We ran PBEsol on Se substituting for I in H6AlO4I (C2/c) (1 in 4) and found that its energy of substitution is 2.53 eV. We ran r²SCAN on In4Ga2P3Sb3 (C2) and found that its lattice parameter along the a axis is 18.09 angstrom, its b-axis lattice constant is 6.113 angstrom and its lattice parameter c is 6.070 angstrom. When CeRuSn (C2/m) is calculated with r2SCAN+SOC (remark: doubtful: it includes the strain energy of another functional's geometry), the formation energy is -0.70 eV per atom. When the (11-20) surface of rubidium calcium chloride (R3c) (15.1 Å film) is calculated with HSE06, the average nearest-neighbor distance is 2.803 angstrom, the film thickness measured between the outermost atomic centers is 14.04 angstrom and the minimum interatomic distance is 2.600 angstrom. We ran r²SCAN on the (010) surface of Zr3Ni2Si4 (C2/m) (7.8 Å film) and found that its electronic density of states near the Fermi level (within about 0.2 eV) is 0.447 states/eV per atom. When In substituting for Bi (7-fold site) in BiNbO4 (P-1) (1 in 4) is calculated with HSE06, the theoretical largest gap near E_F is 3.872 eV and the theoretical energy gap between occupied and unoccupied states is 3.872 eV. Experiment gives undoped BiNbO4 (P-1) a band gap of 3.36 eV (powder, diffuse reflectance). When the (010) surface of NbW3Mo2 (Imma) (9.5 Å film) is calculated with PET-OMat-S (machine-learned potential), the specific surface energy is 3.61 J m-2. When a Ni_B (q = 0) center (3-fold site) in CeNiB4 (I4/mmm) (24-atom cell, from the pure elements) is calculated with mBEEF (remark: doubtful: it includes the strain energy of another functional's geometry), the energy of formation is 1.62 eV. We ran r²SCAN on the (100) surface of SrZn3 (Pmmn) (10.7 Å film) and found that its workfunction is 3.51 eV. When the (10-10) surface of CaCu2Ge (P63/mmc) (3.6 Å film) is calculated with HSEsol (remark: doubtful: it includes the strain energy of another functional's geometry), the specific surface energy is 1.32 J m-2. When Li substituting for Ta in Ba2LaTaO6 (R-3) (1 in 4) is calculated with WC, the total spin magnetic moment of the cell is 3.994 μ_B and the largest atomic spin magnetic moment is 0.481 μ_B. We ran r²SCAN on a H_i (q = 0) center in CuCoCr4S8 (F-43m) (28-atom cell) and found that its maximum displacement of a host atom from its unrelaxed position is 0.091 angstrom. When a Pb_La center (site 2 of 2) in triclinic La2W2O9 (1 in 4) is calculated with rev-vdW-DF2, the theoretical largest gap near E_F is 2.262 eV and the theoretical energy gap between occupied and unoccupied states is 0.000 eV. We ran HSE06 on a V_Se (q = 0) center in Pb3SnS2Se2 (Cmmm) (32-atom cell, from the pure elements) (remark: doubtful: it includes the strain energy of another functional's geometry) and found that its energy of formation is 2.24 eV. We ran vdW-DF-C09 on a W_Bi center in Cu3BiSe4 (I-42m) (1 in 4) (remark: doubtful: it includes the strain energy of another functional's geometry) and found that its energy of substitution is 0.96 eV. When the (11-20) surface of ZrTiPt2Si2 (R3m) (6.3 Å film) is calculated with r2SCAN+SOC, the workfunction is 4.02 eV. We ran SOGGA on Rh3Pt (I4/mmm) and found that its electronic density of states near the Fermi level (within about 0.4 eV) is 1.516 states/eV per atom. When a Pt_Ge (q = 0) center (7-fold site) in PdNi5PtGe4 (P3m1) (33-atom cell) is calculated with HSE06, the electronic density of states near the Fermi level (within about 0.4 eV) is 0.411 states/eV per atom. We ran SevenNet-l3i5 (machine-learned potential) on Fe4CoSb4 (I4/m) (remark: doubtful: the cell and its end members may not have kept one structure) and found that its alloy formation enthalpy from the I4/m parent compounds Fe5Sb4 and Co5Sb4 is 27.90 meV atom⁻¹. We ran HSE06 on YSc2Al3N6 (P-3m1) and found that its theoretical largest gap near E_F is 1.029 eV and its theoretical energy gap between occupied and unoccupied states is 1.029 eV. We ran PBEsol on a Se_As center in B4PAsSb2 (Pmm2) (1 in 8) (remark: doubtful) and found that its energy of substitution is 1.10 eV. We ran HSE06 on the (101) surface of TaNb4Mn5 (P4/mmm) (11.9 Å film) and found that its electronic density of states near the Fermi level (within about 0.2 eV) is 0.350 states/eV per atom. When Y2Ge3 (Immm) is calculated with r2SCAN+SOC, the average volume per atom is 21.8 Å3/atom. We ran r²SCAN on Sr2CdBi2 (Cmc21) and found that its average volume per atom is 35.7 Å3/atom.